DFT results

We ran DFT-r2SCAN on Ti5CN3 [P1] and found that its bulk modulus is 235 GPa.
When As2MoS [P-1] is calculated with HSE06+D3, the E_form is -0.4 eV atom⁻¹.
When PaIrSn [F-43m] is calculated with DFT-HSE06, the calculated bandgap energy is 0.9 eV.
When aluminium orthoborate (AlBO3) [Pnma] is calculated with DFT-HSE06, the calculated bandgap energy is 7.6 eV.
When Be2Ni4Si2Ta3 [Immm] is calculated with DFT-r2SCAN, the mass per unit volume is 10.53 g/cm³, the decomposition energy ΔEd (compound minus competing phases) is 125 meV per atom, the cohesive energy per atom is 5.86 eV atom⁻¹ and the N(EF) is 0.39 per eV per atom.
We ran DFT-r2SCAN on BaTa16Ru9 [P4/nmm] and found that its mass per unit volume is 13.71 g/cm³, its decomposition energy ΔEd (compound minus competing phases) is 65 meV per atom, its cohesive energy per atom is 7.44 eV atom⁻¹ and its N(EF) is 0.59 per eV per atom.
When ordered In0.25Ga0.75Te [P2/m] is calculated with r²SCAN+rVV10, the E_form is -0.4 eV atom⁻¹.
When Hf3TiO8 [P-1] is calculated with DFT-r2SCAN, the G is 88 GPa and the Young's modulus is 228 GPa.
We ran DFT-HSE06 on AsCuSSi [Pmn21] and found that its calculated bandgap energy is 1.3 eV.
We ran r²SCAN+rVV10 on S29Ta14 [P1] and found that its E_form is -1.1 eV atom⁻¹.
When the (110) facet of Co3N4Si [Pmn21] is calculated with DFT-r2SCAN, the specific surface energy is 1.3 J/m^2.
When the (011) facet of ferrous nitrate (Fe(NO3)2) [P21/c] is calculated with r²SCAN+U+rVV10, the specific surface energy is 0.4 J/m^2.
We ran r²SCAN+rVV10 on Cu9K [P-31m] and found that its total magnetic moment per atom is 0.0 μB per atom.
When the (100) facet of Co3SbTe2 [Cmcm] is calculated with DFT-r2SCAN, the specific surface energy is 0.8 J/m^2.
When Ca2HfO6Zr [R3] is calculated with DFT-r2SCAN, the volume is 13 Å3/atom.
We ran DFT-r2SCAN on tin ditelluride (SnTe2) [P-3m1] and found that its volume is 34 Å3/atom.
When AlNO6Si2Sr2 [P-421m] is calculated with an estimate of Ce³⁺'s light (PBEsol ΔSCF and a learned potential's force constants), the estimated Stokes shift of the Ce³⁺ emission is 0.11 eV and the estimated bandwidth of each component of the Ce³⁺ emission doublet at room temperature is 139 meV.
We ran r²SCAN+rVV10 on Ac3BiO [Pm-3m] and found that its bulk modulus is 62 GPa.
We ran DFT-r2SCAN on T-phase Al3Mg8Zn9 and found that its G is 42 GPa and its Young's modulus is 105 GPa.
When the (10-13) facet of SZr2 [P63/mmc] is calculated with r²SCAN+rVV10, the specific surface energy is 1.9 J/m^2.
We ran r²SCAN+U on Mg6VO8 [Fm-3m] and found that its G is 95 GPa and its Young's modulus is 235 GPa.
When As4InTh5 [Cmcm] is calculated with DFT-r2SCAN, the E_form is -1.3 eV atom⁻¹.
We ran r²SCAN+D4 on GeSe3Tb [P21/c] and found that its volume is 23 Å3/atom.
We ran r²SCANh on Lu15MgO40SbTi7 [P1] and found that its calculated bandgap energy is 4.0 eV.